Simulation summary

Al1 Cu2 In1 Te4 (I-4, tetragonal) was studied in r2SCAN+rVV10, where its fully quasi-harmonic mean linear thermal expansivity at T = 300 K computed with r2SCAN equals 9.1 ppm/°C and its absolute ratio of negative- to positive-Grüneisen mode contributions to thermal expansion at 300 K, calculated with r²SCAN equals 14 %.

Within HSE06, Cd2SnSiAs4 (I-4) is found to have a calculated smallest direct band-gap energy E_g,dir of 0.84 eV, a D_calc of 5.33 g/cm3 and a formation energy ΔE_cp relative to the most competing phases of 3 meV atom⁻¹.

YMg3Ga2 (P6/mmm) was studied in r2SCAN, where its D_calc equals 3.84 g/cm3, its formation energy ΔE_cp relative to the most competing phases equals 163 meV atom⁻¹, its cohesive energy per atom equals 2.71 eV/atom and its Fermi-level density of states equals 0.55 per eV per atom.

Within r2SCAN+DMFT at 600 K with a fixed double counting, paramagnetic, with an assumed rate for phonons, Co1 Ga1 Hf1 (P-62m, hexagonal) (remark: with mostly assumed scattering) is found to have a ρ(T = 600 K) calculated within DMFT of 83 micro-ohm cm and a paramagnetic DMFT Seebeck coefficient at 600 K of -12 uV/K.

Within r2SCAN, Co8 Ta1 Zr3 (R3m, rhombohedral) is found to have an E_form of -0.2 eV/atom.

Ge1 S3 Tl2 (P-1, triclinic) was studied in AMSET (on r2SCAN's bands), where its μ_n (photodiode) equals 19.5 cm2/V·s and its hole mobility in the photodiode equals 8.4 cm2/V·s.

Within r2SCAN, La1 O6 Sb1 Zr1 (P312, trigonal) is found to have a D_calc of 5.69 g/cm3, a formation energy ΔE_cp relative to the most competing phases of 50 meV atom⁻¹ and a cohesive energy per atom of 6.16 eV/atom.

Within r2SCAN+rVV10, Cs2NaSbCl6 double perovskite (Fm-3m, cubic) is found to have a CB to CB+1 separation ΔE at the CBM k-point of 1.01 eV, a minimum splitting between the top two valence bands near the VBM of 1.23 eV, a hole effective mass in the lightest direction of 2.48 m₀, a maximum eigenvalue of the hole effective-mass tensor of 2.48 m₀, an energy separation between the VBM and the opposite-spin valence band edge of 0.00 eV and a splitting between the top two valence bands at the VBM of 1.56 eV.

Hg2 Mg1 Te3 (Imm2, orthorhombic) (temperature: 300, mass of: Hg, mass: 112.4) was studied in Boltzmann equation in r2SCAN+rVV10, with Hg's mass set to 112.4, where its orientation-averaged phonon thermal conductivity at 300 K from the Boltzmann transport equation using r²SCAN and a modified mass for one element equals 0.82 W m-1 K-1, its phonon thermal conductivity κ_ph in the highest-κ direction at 300 K, from the Boltzmann equation with r2SCAN and a modified mass for one element equals 0.90 W m-1 K-1, its r2SCAN BTE phonon thermal conductivity κ_ph in the direction of poorest heat conduction at 300 K, with one element assigned a different mass equals 0.70 W m-1 K-1, its ratio of κ_ph along the most conductive direction to that along the least conductive at 300 K with one element assigned a different mass (Boltzmann transport, r²SCAN meta-GGA) equals 1.30, its mean phonon thermal conductivity of the isotopically pure crystal at 300 K from the Boltzmann transport equation in r2SCAN, with the mass of one element altered equals 0.82 W m-1 K-1 and its mean fractional linewidth ⟨Γ/ω⟩ at T = 300 K from the phonon BTE (r2SCAN, one element assigned a different mass) equals 6.50 %.

Al4 Gd4 O11 (Pm, monoclinic) was studied in r2SCAN+rVV10, with PBEsol's ε∞, where its max. k_t² equals 0.2 %, its maximum piezoelectric voltage constant g_33 equals 6.8 mV m/N, its highest thin-film figure of merit for energy harvesting (e31,f²/ε) equals 1.4 GPa and its highest piezoelectric coupling k² for thickness-shear vibration equals 0.6 %.

Ge1 S1 Te1 (P2_1/c, monoclinic) (temperature: 300) was studied in HSE06+D3, where its κ_L along the highest-κ_L direction (BTE, HSE06, 300 K) equals 1.89 W m-1 K-1, its direction-averaged LTC in the isotopically pure limit at 300 K (phonon BTE at the HSE06 level) equals 1.31 W m-1 K-1, its Γ_4ph/Γ_total of heat-carrying modes (300 K, BTE, HSE06) equals 14.9 %, its phonon mean-free-path at a normalised accumulated thermal conductivity of 0.5 at 300 K (Peierls–Boltzmann equation, HSE06) equals 15.5 nm, its lattice thermal conductivity along the a axis at 300 K from the Boltzmann transport equation with HSE06 equals 0.82 W m-1 K-1 and its lattice contribution to the thermal conductivity along b at 300 K (Boltzmann transport, HSE06 hybrid functional) equals 1.22 W m-1 K-1.

Cu3 Pd2 Tb1 (P6/mmm, hexagonal) was studied in r2SCAN, where its rigidity modulus equals 54 GPa and its Young's modulus E equals 142 GPa.

Within r2SCAN, the (010) surface of ZrTi2Sb (Cmcm) is found to have a workfunction of 2.9 eV.

As measured, InSe (phase not stated) has a formation enthalpy of -0.622 eV/atom. InSe (indium monoselenide) (Pnnm, orthorhombic) was studied in r2SCAN+rVV10, where its E_form equals -0.6 eV/atom.

Within PBEsol, B1 Cu2 In1 Se4 (I-4, tetragonal) (carriers: holes, per-atom: 0.1) is found to have a SC transition temperature (hole-doped, 0.1 h⁺/atom) of 0.4 K, a critical temperature for superconductivity in anisotropic theory under p-type doping of 0.1 holes per atom of 0.6 K, a λ at 0.1 holes/atom of 0.38 and a ħω_log at a doping level of 0.1 holes per atom of 14.5 meV.

Within r2SCANh, ZrCuSiAs-type LaZnAsO is found to have a magnetic moment per atom of 0.0 Bohr magnetons per atom.

Ag1 Rh1 S2 (100) (P2_1/m, monoclinic) was studied in r2SCAN+rVV10, where its γ_surf equals 0.8 J/m².

Within Boltzmann equation in r2SCAN+rVV10, Bi10 Se3 (R-3m, rhombohedral) (remark: without scattering by electrons; metallic, and in good metals electrons carry most of the heat; the lattice part leaves out scattering by electrons, so may be too high) is found to have a r2SCAN BTE lattice thermal conductivity at 300 K, averaged over x, y and z of 1.33 W m-1 K-1.

SrCdSnSe4 (Ama2) was studied in r2SCAN+rVV10, where its r2SCAN phonon thermal conductivity in the a direction at 300 K from Boltzmann transport theory equals 0.93 W m-1 K-1, its b-axis κ_l at T = 300 K obtained by solving the BTE with the r²SCAN functional equals 0.83 W m-1 K-1, its lattice thermal conductivity along the c axis at 300 K (BTE, r2SCAN) equals 1.25 W m-1 K-1, its phonon mean free path at 50% cumulative lattice thermal conductivity at 300 K (BTE, r2SCAN) equals 31.7 nm, its directionally averaged lattice thermal conductivity κ_l at 300 K for a monoisotopic composition (Peierls–Boltzmann equation, r2SCAN) equals 1.01 W m-1 K-1 and its four-phonon scattering fraction for heat-carrying modes at 300 K from the Boltzmann transport equation with r2SCAN equals 10.0 %.

Within r2SCAN+rVV10, zinc-blende indium bismuthide is found to have a D_calc of 7.10 g/cm3, a formation energy ΔE_cp relative to the most competing phases of -39 meV atom⁻¹, a cohesive energy per atom of 2.64 eV/atom and a Fermi-level density of states of 0.02 per eV per atom.

Within Boltzmann equation in the hybrid HSE06, In2 Se1 Sn1 (I-42d, tetragonal) is found to have a relative coherence contribution to the lattice thermal conductivity at 300 K (BTE, HSE06) of 3.00 % and an average phonon broadening relative to mode frequency at 300 K from the BTE with the HSE06 hybrid functional of 2.10 %.

Within r2SCAN+rVV10, Ag2 Cd1 Se4 Si1 (I-4, tetragonal) is found to have a mean atomic volume of 25 A^3/atom.

K1 S4 Si1 Y1 (011) (P2_1, monoclinic) was studied in r2SCAN, where its γ_surf equals 0.3 J/m².

Within AMSET without the carriers' screening of phonons (r2SCAN's bands fitted to HSE06's, with spin-orbit coupling), O3 Y1 Zr1 (C2, monoclinic) is found to have a S (AMSET, p = 10¹⁹ cm⁻³, T = 900 K) of 548 uV/K.

When Sc2O3 (Ia-3) is measured, the thermal conductivity is 18 W/(m K) (295 K). Sc2O3 (scandium(III) oxide) (R-3c, rhombohedral) (temperature: 300) was studied in Boltzmann equation in r2SCAN, where its r2SCAN BTE lattice thermal conductivity at 300 K, averaged over x, y and z equals 15.78 W m-1 K-1, its r2SCAN phonon thermal conductivity κ_ph in the direction of poorest heat conduction at 300 K equals 15.71 W m-1 K-1, its ratio of κ_L in the most conductive direction to that in the least conductive at 300 K (Boltzmann transport, r²SCAN) equals 1.01, its mean phonon Γ/ω at 300 K (r2SCAN BTE) equals 1.38 % and its proportion of κ_L due to wave-like phonon tunnelling at 300 K (Boltzmann equation, r2SCAN) equals 2.99 %.

Within r2SCANh, Li2 Mg3 Si2 (R3m, rhombohedral) is found to have a high-frequency dielectric constant of 13.23, a lowest zone-centre optical mode frequency of 137 1/cm and a highest Γ-point phonon frequency including LO–TO splitting of 403 1/cm.

Y4Bi3Te (I4/mmm) was studied in r2SCAN+rVV10, from the Fermi surface, where its average plasma frequency equals 3.35 eV.

In the lab, VN (Fm-3m) shows a work function of 3.56 eV. Within r2SCAN, WC-type vanadium mononitride (11-21) is found to have a workfunction of 3.3 eV.

Within r2SCAN, HfZr3N2 (P-3m1) (remark: the magnetic order is undecided) is found to have a magnetic moment per atom of 0.1 Bohr magnetons per atom.

Within r2SCAN, Al8 Cr4 Er1 (I4/mmm, tetragonal) (remark: 4f moments left out) is found to have a magnetic moment per atom of 0.0 Bohr magnetons per atom.

Mo1 Se16 W7 (P-6m2, hexagonal) was studied in r2SCAN+rVV10, where its phonon mean free path at 50% cumulative lattice thermal conductivity at 300 K (BTE, r2SCAN) equals 180.9 nm, its directionally averaged lattice thermal conductivity κ_l at 300 K for a monoisotopic composition (Peierls–Boltzmann equation, r2SCAN) equals 34.14 W m-1 K-1 and its four-phonon scattering fraction for heat-carrying modes at 300 K from the Boltzmann transport equation with r2SCAN equals 2.0 %.

N2 Si1 Y3 (P6_3/mmc, hexagonal) was studied in r2SCAN, where its rigidity modulus equals 84 GPa and its Young's modulus E equals 207 GPa.